Simulation summary

CrB-type YCo in Cmcm was studied in r2SCAN meta-GGA, where its density equals 6.106 g cm⁻³, its mean nearest-neighbor separation equals 2.529 Å, its lattice parameter along the a axis equals 4.124 Å, its cell length b equals 10.10 Å, its c-axis length equals 3.861 Å and its ⟨d⟩ from the Co site to its 9 NNs equals 2.788 Å. Experimentally, it has a = 4.106, b = 10.358, c = 3.906 Å (single-crystal and powder diffraction, on the paper's own axes).

Within r2SCAN meta-GGA, rhombohedral CaAg₄Sb₂ in R3̄m is found to have an electronic DOS in a window of about ±0.2 eV centered on the Fermi energy of 0.139 states/eV per atom, a Hill shear modulus of 15.78 GPa, a Hill-averaged Young's modulus of 43.51 GPa, a C11 of 117.8 GPa, a C12 of 55.82 GPa and a C13 of 32.89 GPa.